{"compound": "SSc6Te4", "space_group": "C2/m, No. 12", "method": "r2SCAN", "S–neighbour distance averaged over the 6 closest atoms [Å]": 2.482, "Te–neighbour distance averaged over the 6 closest atoms [Å]": 2.942}
{"compound": "MoCoNi2", "space_group": "I4/mmm", "system": "(100) surface, 7.0 Å film", "method": "HSE06", "density of states within about 0.2 eV of the Fermi energy [states/eV per atom]": 0.521}
{"compound": "HgMg2Se3", "space_group": "Cc, No. 9", "method": "PBEsol", "remark": "doubtful", "reciprocal of the direction-averaged inverse hole effective mass [m0]": 0.400}
{"compound": "TaSi2", "space_group": "I4/mmm", "method": "PBEsol", "average volume per atom [Å3/atom]": 14, "measured": "TaSi2 (P6422): volume 14.47 Å³/atom (diffraction)"}
{"compound": "N2OZr2", "space_group": "I4/mmm, No. 139", "system": "neutral nitrogen self-interstitial (N_i), relative to the pure elements, supercell of 25 atoms", "method": "PBEsol", "formation energy E_f [eV]": 2.5}
{"compound": "Ba2Ge2AsP3", "space_group": "C2", "method": "PBEsol", "transverse sound velocity vt of the polycrystalline aggregate [km s⁻¹]": 2.148, "elastic-constant Debye temperature TD [K]": 241.7}
{"compound": "Mo9NiSi6", "space_group": "C2, No. 5", "method": "SOGGA11", "density of states within about 0.4 eV of the Fermi energy [states/eV per atom]": 0.627}
{"compound": "Cu5MnPt2", "space_group": "Pbam, No. 55", "method": "HSE06", "density of states within about 0.4 eV of the Fermi energy [states/eV per atom]": 0.195, "max. atomic spin moment ms [Bohr magnetons]": 4.330}
{"compound": "MoSeTe", "space_group": "Pnnm, No. 58", "system": "nanosheet, 3 monolayers", "method": "HSE06+D3", "VBM depth below vacuum [eV]": 5.3}
{"compound": "GaAl2Te3", "space_group": "C2/m", "system": "Cd substituting for Al (next to 1 Al and 3 Te), 1 in 12", "method": "rev-vdW-DF2", "remark": "doubtful: it includes the strain energy of another functional's geometry", "ΔE_sub [eV]": 0.8}
{"compound": "C5CrTi2V2", "space_group": "R3m, No. 160", "system": "neutral carbon-site vacancy (v_C) (next to 3 Cr and 3 V), cell size N_atoms = 40", "method": "PBEsol", "remark": "doubtful: the cells may differ in a second way, such as a distortion that only some of them made, so their differences needn't come from the stated change", "density of states within about 0.4 eV of the Fermi energy [states/eV per atom]": 0.422, "DOS spin polarization near EF [%]": 7.75, "total spin magnetic moment of the cell [Bohr magnetons]": 0.752}
{"compound": "CoGeLi2S4", "space_group": "Pc, No. 7", "system": "aluminum-on-cobalt substitution (Al_Co), 1 in every 4 substituted", "method": "HSE06", "remark": "doubtful", "computed widest gap in the density of states around EF [eV]": 1.187}
{"compound": "Y3Ge2Si2", "space_group": "C2/m", "system": "(001) surface, 6.7 Å film", "method": "LDA", "remark": "doubtful: it includes the strain energy of another functional's geometry", "surface energy per unit area [J m⁻²]": 1.3}
{"compound": "BaF4Mg", "system": "slab cut parallel to the (010) plane, thickness ≈ 7 Å, Cl substituted for the outermost F", "method": "PBEsol", "VBM depth below vacuum [eV]": 6.1}
{"compound": "Y4SiAs2Se", "space_group": "I-4m2", "system": "Bi substituting for Se, 1 in 8", "method": "r²SCAN-L", "density of states within about 0.4 eV of the Fermi energy [states/eV per atom]": 0.233}
{"compound": "Cu3O5Sr2", "space_group": "Cmmm, No. 65", "system": "bromine-on-oxygen substitution (Br_O) (site 1 of 3), doped with 10% bromine", "method": "r2SCAN", "cell length a [Å]": 3.854, "lattice constant b [Å]": 22.84, "lattice constant c [Å]": 3.505, "average of the 2 shortest interatomic distances from the doping site [Å]": 2.710, "volumetric strain based on volume per atom [%]": 16.94}